Calculated properties

compound; symmetry; system; method; remark; result; observed
tetragonal HfAl₂BaO₆; P4/mmm, #123; -; DFT (r2SCAN); doubtful: it includes the strain energy of another functional's geometry; ΔEf -3.20 eV atom⁻¹; -
monoclinic CrAgO₂; C2/m, #12; -; DFT (r2SCAN); -; "highest phonon frequency at q = 0 for the cell used in the calculation 632.1 cm^-1; largest local spin magnetic moment μ_spin 2.399 Bohr magnetons"; -
rhombohedral La₂NP; R-3m, #166; biaxial ε∥ = +0.5%, (0001) plane; PET-OMAD-S (machine-learned potential); -; V/N 22.3 Å³ per atom; -
monoclinic Ba₂SiN₂Cl₂; C2/m, #12; at a pressure of 2 GPa; DFT-PBE; -; "a 11.04 Å; lattice constant b 4.432 Å; lattice parameter c 7.508 Å; density 3.715 g/cm3; ⟨dNN⟩ 2.357 Å"; -
cubic ZrSrO₃; Pm-3m, #221; -; HSE06@PBE; -; theoretical band gap Eg 5.18 eV; -
Ni2Sb2S3Se3; R3; -; optB88-vdW; -; DOS within ~0.2 eV of EF 0.681 states/eV per atom; -
WRuO4; Cmmm; at 8 GPa; PBEsol+U; -; DOS within ~0.2 eV of EF 0.432 states/eV per atom; -
orthorhombic RbK₅S₆; Amm2, #38; biaxial ε∥ = -3%, (100) plane; DFT-PBE; -; "longest center-to-vertex distance in the K coordination polyhedron 3.323 Å; out-of-plane strain normal to (100) 2.871 %"; -
orthorhombic PtTiSi; Pnma, #62; biaxial ε∥ = +1.2%, (100) plane; DFT (r2SCAN); -; "a 6.286 Å; lattice constant b 3.842 Å; lattice parameter c 7.437 Å; density 10.02 g/cm3; ⟨dNN⟩ 2.487 Å; smallest first-neighbour distance of titanium 2.648 Å"; PtTiSi (Pnma): a = 6.336, b = 3.802, c = 7.337 Å (powder XRD, on the paper's own axes)
VO₂; -; atomically thin sheet; DFT (r2SCAN); doubtful; "DOS within ~0.2 eV of EF 0.509 states/eV per atom; largest local spin magnetic moment μ_spin 1.024 Bohr magnetons"; -
orthorhombic In₂YN₃; Immm, #71; -; HSE06@PBE; -; theoretical band gap Eg 1.14 eV; -
LiGaTe2; P4/mmm; -; DFT (LDA); doubtful: it includes the strain energy of another functional's geometry; ΔEf -0.31 eV atom⁻¹; -
AuCu9In2; Cmmm; at 6 GPa; DFT (r2SCAN); -; V/N 13.1 Å³ per atom; -
tetragonal Ni₂CoFe₂; I4mm, #107; -; PET-OMat-S (machine-learned potential); -; V/N 11.1 Å³ per atom; -
orthorhombic GeSnO₄; Cmmm, #65; -; DFT-PBE; -; "harmonic average of the effective mass of holes over crystal directions 1.409 m_0; G_Hill 102.1 GPa; Young's modulus (Voigt–Reuss–Hill average) 260.8 GPa; Hill-averaged Poisson ratio 0.277; longitudinal sound velocity vl (polycrystalline) 7.212 km/s"; -
monoclinic GeSi₇; Pm, #6; applied [010]–[100] shear of +4.5%; PET-OMat-S (machine-learned potential); -; lowest ω_opt(Γ) (< 0 if imaginary) 84.57 cm^-1; -
monoclinic ZrHf₃N₄; C2/m, #12; [010] axis strained uniaxially by +3%; PET-OMat-S (machine-learned potential); -; V/N 11.9 Å³ per atom; -
monoclinic HfCe₃O₈; C2/m, #12; -; HSE03; -; theoretical direct gap Eg,dir 3.432 eV; -
monoclinic Mo₃WS₆Se₂; Cm, #8; at a pressure of 3 GPa; r2SCAN+D3(BJ); -; V/N 17.6 Å³ per atom; -
tetragonal TiZrCaSrO₆; P-42c, #112; -; DFT (LDA); -; V/N 12.0 Å³ per atom; -
monoclinic CsH₂PO₄; P2₁/m, #11; biaxial ε∥ = -0.75%, (001) plane; PET-MAD-S 1.6 (machine-learned potential); -; V/N 14.4 Å³ per atom; unstrained CsH2PO4 (P21/m): volume = 14.67 Å³/atom (diffraction)
rhombohedral ZnMgO₂; R3m, #160; biaxial ε∥ = +0.8%, (0001) plane; DFT-PBE; -; out-of-plane strain normal to (0001) -0.542 %; -
orthorhombic Ni₂CoMn; Pmmm, #47; biaxial ε∥ = -2.4%, (001) plane; DFT-PBEsol; not the ground state; out-of-plane strain normal to (001) 1.397 %; -
orthorhombic CrTl₅O₄; Pmmn, #59; -; DFT (r2SCAN); -; net spin moment 0.00 μ_B/atom; -